DFT results

crystal & space group & case & theory & calculated E_gap [eV] & measured \\
\hline
LiGaS₂ (0 1 0) & #33 & t_film = 7.9 Å & HSE06@PBE & 4.0 & bulk LiGaS2 (orthorhombic Pna21): band gap = 4.15 eV (single crystal, optical absorption) \\